HSE06 predicts that monoclinic ordered Zr₀.₅Ti₀.₅O₂ in Pc has a calculated minimum direct band gap of 4.653 eV. In the lab, Zr0.5Ti0.5O2 (alloy, Pbcn) shows a band gap of 3.65 eV (diffuse reflectance at room temperature).
RPBE gives cubic HgNaLi₂ in Fm-3m a mean density of states in a window of roughly ±0.4 eV centred on E_F of 0.431 states/eV per atom.
PBE predicts that the (110) surface of zinc-blende GaAs in F-43m (10.2 Å film) has an ionisation energy of 4.94 eV. Experiment gives it an ionisation energy of 5.47 eV ((110) face).
HSE06@PBE gives a sheet of Ga2SeS in P-3m1 (1 layer) a calculated energy gap of 3.14 eV.
PBE+D3(BJ) predicts that Sb substituting for Sn (next to 6 Se) in SnSSe in P3m1 (12.5% Sb) has an a-axis lattice constant of 3.752 Å, a c-axis length of 11.88 Å, a mean distance between the dopant and its 6 nearest neighbours of 2.745 Å and a relative change in volume per atom of 0.143 %.
SevenNet-0 (machine-learned potential) gives Sb incorporated on the W sublattice (next to 4 Se, 2 Te and 2 W) in monoclinic MoW₃Se₄Te₄ in Pm (1 out of 6) (remark: doubtful: it includes the strain energy of another functional's geometry) a substitution energy of 1.39 eV.
revPBE+D3(BJ) gives rhombohedral BiAuAsBr in R3m a mean density of states in a window of roughly ±0.2 eV centred on E_F of 0.130 states/eV per atom.
LDA predicts that Fe incorporated on the Pt sublattice in hexagonal PtMg₂Si in P6₃/mmc (1 out of 8) (remark: doubtful) has a substitution energy of 1.30 eV.
PBEsol gives a neutral Ni interstitial in hexagonal perovskite NiRbCl₃ (30-atom cell, chemical potentials of the pure elements) (remark: doubtful: it includes the strain energy of another functional's geometry) a defect formation energy of 2.11 eV.
r²SCAN predicts that orthorhombic HfTi₂CN₂ in Imm2 has an a-axis lattice constant of 3.101 Å, a b-axis length of 4.358 Å and a c-axis length of 9.327 Å.
AM05 gives Hf2Zr2NbN5 in R3m a mean density of states in a window of roughly ±0.4 eV centred on E_F of 0.338 states/eV per atom.
r2SCAN+D3(BJ) gives Cl incorporated on the S sublattice (site 1 of 2) in trigonal Pt₃S₂Se₄ in P3m1 (1 out of 8) a substitution energy of 0.46 eV.
WC predicts that the (110) surface of CsTlClI in P4mm (6.8 Å film) has a calculated minimum direct band gap of 3.424 eV.
PBEsol gives a sheet of GaAlIn₂Se₄ a mean nearest-neighbor separation of 2.546 Å, a thickness between the outermost atoms of 3.440 Å, an a-axis lattice constant of 3.869 Å, a b-axis length of 10.50 Å, a mean separation ⟨d⟩ between gallium and its 4 closest neighbors of 2.532 Å and a mean separation ⟨d⟩ between aluminum and its 4 closest neighbors of 2.507 Å.
PBE gives the (10-10) surface of RuCo in P-3m1 (6.9 Å film) a mean nearest-neighbor separation of 2.481 Å, a slab thickness d between the centres of the outermost atoms of 5.290 Å and a shortest interatomic distance d_min of 2.399 Å.
GFN1-xTB (tight binding) predicts that w-BN has a calculated energy gap of 9.66 eV. Experimentally, BN (hexagonal, P63/mmc) has a band gap of 6.5 eV (approximate value).
PBEsol gives Au substituting for Ni in NiO in R-3m (1 in 14) a calculated gap between the highest occupied and lowest unoccupied levels of 0.000 eV.
PBEsol predicts that cubic SnZrSrBaO₆ in F-43m has an E_f of -2.87 eV atom⁻¹.
PBE gives the tetragonal Al₂CuCo (110) surface in P4/mmm (6.1 Å thin film) a surface formation energy of 1.56 J m-2.
PBEsol gives a neutral Sn antisite on the Ge site (site 4 of 4) in orthorhombic SnSi₅Ge₆ in Pmm2 (24-atom cell, chemical potentials of the pure elements) a defect formation energy of 0.40 eV.
r²SCAN gives the (100) surface of Al5P4As in Imm2 (7.8 Å film) an E_vac − E_CBM of 4.20 eV.
PBEsol predicts that rutile-type ZrO₂ in P4₂/mnm (remark: doubtful: it includes the strain energy of another functional's geometry) has an E_f of -3.47 eV atom⁻¹. In the lab, ZrO2 (phase not stated) shows a formation enthalpy of -258.2 kcal/mol (298 K).
PBE predicts that a (10-10) film of ZnTe (about 11 Å thick, with S for the outermost Te) has a calculated energy gap of 1.25 eV.
PBEsol predicts that hexagonal CuSrP in P6₃/mmc has a mean density of states in a window of roughly ±0.4 eV centred on E_F of 0.153 states/eV per atom.
PBEsol predicts that the (11-20) surface of In2NP in P3m1 (7.6 Å film) has a mean nearest-neighbor separation of 2.201 Å, a slab thickness d between the centres of the outermost atoms of 6.899 Å and a shortest interatomic distance d_min of 2.057 Å.
MACE-MPA-0 (machine-learned potential) gives Cl substituting for Se (site 1 of 3) in Mg6S2Se3Te in P3m1 (1 in 12) a substitution energy of 0.03 eV.
PBEsol predicts that a neutral Sr vacancy in Sr2NCl in R-3m (under +1% of biaxial strain in the (0001) plane, 28-atom cell) has a net spin magnetisation per cell of 1.999 μ_B and a highest spin moment of any atom of 0.356 μ_B.
HSE06@PBE predicts that a neutral Kr interstitial in trigonal ordered Ge₀.₆₂₅Si₀.₃₇₅ in P3m1 (32 atoms per supercell) (remark: doubtful) has a calculated largest eigenvalue gap in the neighborhood of the Fermi level of 0.345 eV and a calculated gap between the highest occupied and lowest unoccupied levels of 0.345 eV.
LDA predicts that a sheet of CdMgICl₃ has an ionisation energy of 7.07 eV.
rev-vdW-DF2 gives a sheet of monoclinic Sb₆Se₂Te₇ in C2/m (2 layers thick) an ionisation energy of 5.06 eV.
PBE0@PBE gives the alpha-quartz GeO₂ (0001) surface in P3₂21 (7.6 Å thin film) an ionisation energy of 10.02 eV.
PBE gives Hf incorporated on the Ta sublattice in M'-TaYO₄ (1 out of 4) an a-axis lattice constant of 5.179 Å, a b-axis length of 5.501 Å, a c-axis length of 5.346 Å, a mean distance between the dopant and its 6 nearest neighbours of 2.109 Å and a relative change in volume per atom of 0.190 %.